compound & symmetry & system & lab value & theory & enthalpy of formation [eV per atom] \\
\hline
C3 Ca1 Zr5 & C2/m & - & - & DFT (r2SCAN) & -0.7 \\
Mg3 N1 Te2 & R-3m & - & - & r2SCAN+rVV10 & -0.8 \\
CrVF8 & Cmcm & - & - & r2SCAN+U+rVV10 & -2.9 \\
Al4 La1 Rh1 Si2 & P4/mmm & - & - & DFT (r2SCAN) & -0.7 \\
Co2GeTe5 & P63/mmc & - & - & r2SCAN+rVV10 & 0.0 \\
Ba1 Fe1 Te3 & Aea2 & - & - & DFT (r2SCAN) & -0.8 \\
Cs1 H4 Li1 Mg1 & R3m & - & - & DFT (r2SCAN) & -0.3 \\
Mo3 O5 & P21/c & - & - & r2SCAN+U & -1.9 \\
Re2C & P63/mmc & - & - & DFT (r2SCAN) & -0.1 \\
Ni1 Si3 & I-4m2 & nonmagnetic calculation & - & DFT (r2SCAN) & 0.1 \\
La4Zn5P & P-1 & - & - & DFT (r2SCAN) & -0.6 \\
Ge2 Sc1 W1 & Pnma & - & - & DFT (r2SCAN) & -0.4 \\
Li1 Ta5 Tm1 & P4mm & - & - & DFT (r2SCAN) & 0.1 \\
In5 Mg3 Ru1 Tc1 & Cmcm & nonmagnetic calculation & - & DFT (r2SCAN) & -0.1 \\
O3 Sc1 W1 & R-3 & - & - & r2SCAN+U & -2.7 \\
Ca1 O5 Ru1 & P21/c & - & - & DFT (r2SCAN) & -1.5 \\
Co1 N5 Ti2 W1 & Cm & - & - & DFT (r2SCAN) & -1.0 \\
Fe2 Sc3 & P4132 & - & - & DFT (r2SCAN) & 0.1 \\
V3SeF7 & C2/c & - & - & r2SCAN+U & -2.8 \\
Ge1 O3 Sn1 & R-3 & - & - & r2SCAN+rVV10 & -1.7 \\
Ca1 Ge2 Mg1 & Pnma & - & - & DFT (r2SCAN) & -0.4 \\
As4 Ge1 Sn2 & P-421m & - & - & r2SCAN+rVV10 & 0.0 \\
Ga3 In1 O6 & Pna21 & - & - & DFT (r2SCAN) & -2.0 \\
Ca3 Ru1 & R-3m & - & - & DFT (r2SCAN) & 0.1 \\
Ir1 O7 Ru2 & P21/c & - & - & r2SCAN+rVV10 & -1.0 \\
Ga2 Pt1 S6 Si1 & C2/m & - & - & r2SCAN+rVV10 & -0.7 \\
B3 Be1 Ni2 & P63/mmc & - & - & DFT (r2SCAN) & 0.0 \\
Co2 Ga1 Ti1 & I4/mmm & - & Co2 Ga1 Ti1 (Fm-3m): formation enthalpy = -0.5617 eV/atom (powder, 298 K, high-temperature direct synthesis calorimetry) & DFT (r2SCAN) & -0.5 \\
Al3 Bi1 Te6 & C2 & - & - & r2SCAN+rVV10 & -0.4 \\
Ga2 Mo5 & P2/m & nonmagnetic calculation & - & DFT (r2SCAN) & -0.2 \\
Ge2 In3 & Pm-3m & - & - & DFT (r2SCAN) & 0.3 \\
Mg2 Mn1 N4 Ru1 & Cm & - & - & DFT (r2SCAN) & -0.6 \\